Computed values

r2SCAN run on rock-salt indium monotelluride, +1% biaxial strain in the (001) plane finished: V/N = 30.5 Å3/atom [experiment: unstrained InTe (Fm-3m): volume 29.22 Å³/atom (diffraction)]
PBEsol run on natisite-type lithium titanium silicate, -0.75% biaxial strain in the (001) plane finished: V/N = 10.0 Å3/atom
LDA run on InAlO3 [R32] finished: V/N = 10.4 Å3/atom
PET-OMat-S (machine-learned potential) run on Y3Ga8 [Immm] finished: V/N = 20.4 Å3/atom
PBE run on Ca₂FeMoBi₄ [P4̄m2], at 4.5 GPa finished: V/N = 24.5 Å3/atom
PBEsol run on MoNbAl₆ [C2/m], at 8 GPa finished: V/N = 14.5 Å3/atom
PBE run on Mg₂AsCl [R3m] finished: V/N = 27.4 Å3/atom
rigid-ion Morse (force field) run on 1T-Li₂MnO₂ finished: V/N = 9.3 Å3/atom [experiment: volume 9.38 Å³/atom (diffraction)]
PET-OMAD-S+D3(BJ) (machine-learned potential) run on ordered Mg₀.₅Cd₀.₅Se₀.₂₅Te₀.₇₅ [Cm], +0.8% uniaxial strain along [001] finished: V/N = 30.9 Å3/atom
LDA run on Ti₂W₂CN [I4̄m2] finished: V/N = 12.1 Å3/atom
GFN1-xTB (tight binding) run on TaW₃S₂Se₆ [Pm], +1.5% uniaxial strain along [001] finished: V/N = 18.3 Å3/atom
PBEsol run on ordered Ta₀.₁₂₅Nb₀.₈₇₅C [P2/m] finished: V/N = 11.0 Å3/atom
PET-MAD-S 1.6 (machine-learned potential) run on ordered Ga₀.₁₂₅Al₀.₈₇₅As₀.₅Sb₀.₅ [Cm] finished: V/N = 26.1 Å3/atom
SevenNet-0 (machine-learned potential) run on MnSiO₄ [Cmmm], -0.5% biaxial strain in the (001) plane finished: V/N = 8.8 Å3/atom
r2SCAN+rVV10 run on hexagonal Ge2Bi2Te5 [P-3m1], -0.5% biaxial strain in the (0001) plane finished: V/N = 31.0 Å3/atom
PBE run on Te₂V₂O₉ [Fdd2] finished: V/N = 14.1 Å3/atom [experiment: volume 13.21 Å³/atom (diffraction)]
r2SCAN run on ordered In₀.₇₅Ga₀.₂₅As [R3m], -0.8% biaxial strain in the (0001) plane finished: V/N = 26.8 Å3/atom
MACE-MPA-0 (machine-learned potential) run on AuAgGa2 [Fm-3m] finished: V/N = 18.2 Å3/atom
PET-OMat-S (machine-learned potential) run on V₃Sb₂Se₃ [P6̄2m], +2.4% uniaxial strain along [0001] finished: V/N = 20.9 Å3/atom
PBE run on CuAu-I Al₀.₅Ga₀.₅As, -3% biaxial strain in the (110) plane finished: V/N = 22.8 Å3/atom
SevenNet-0 (machine-learned potential) run on ordered Sn₀.₁₂₅Si₀.₃₇₅Ge₀.₅ [R3m], -1.2% biaxial strain in the (10-10) plane finished: V/N = 23.3 Å3/atom
SevenNet-l3i5 (machine-learned potential) run on Co₂Cu₃Al₅ [P4/mmm] finished: V/N = 12.8 Å3/atom
MACE-MPA-0 (machine-learned potential) run on ordered AlIn₀.₅Ga₀.₅O₃ [P3̄m1], +1.6% biaxial strain in the (0001) plane finished: V/N = 10.7 Å3/atom
r2SCAN+D3(BJ) run on WReS₂Se₂ [P6̄m2] finished: V/N = 19.5 Å3/atom
MACE-MPA-0 (machine-learned potential) run on Cd₂Ta₂O₇ (cadmium pyrotantalate) [Fd3̄m], +1% uniaxial strain along [110] finished: V/N = 13.3 Å3/atom [experiment: unstrained Cd2Ta2O7 (Fd-3m): volume 12.71 Å³/atom (diffraction)]
r2SCAN run on Co4HfTaGe4 [Cmmm] finished: V/N = 13.9 Å3/atom
MACE-MPA-0 (machine-learned potential) run on Mn2NiCdSb2 [R3m] finished: V/N = 21.7 Å3/atom
PBEsol run on BSb (boron antimonide) [P6₃mc] finished: V/N = 17.9 Å3/atom
PBEsol run on cubic perovskite CsCdF3 [Pm-3m] finished: V/N = 17.8 Å3/atom
PBEsol run on BaCaTi2O6 [I-42m] finished: V/N = 11.9 Å3/atom
PBE run on NiAl (nickel monoaluminide) [R3̄m] finished: V/N = 12.6 Å3/atom [experiment: NiAl (Pm-3m): volume 11.96 Å³/atom (diffraction)]
r2SCAN run on CaLi₅ [P6/mmm] finished: V/N = 25.1 Å3/atom